Experiment gives CuInS2 (I-42d) a band gap of 1.53 eV (chalcopyrite, single crystal, 300 K, spectroscopic ellipsometry).
Task: estimate the SCAN0 result for chalcopyrite CuInS₂.
Answer: calculated band gap 2.01 eV

Q: What does DFT (PBEsol) give for S2 Sn1 (Pbca, no. 61)?
A: The lowest optical phonon frequency at Γ (imaginary shown as negative) is 48.98 cm⁻¹.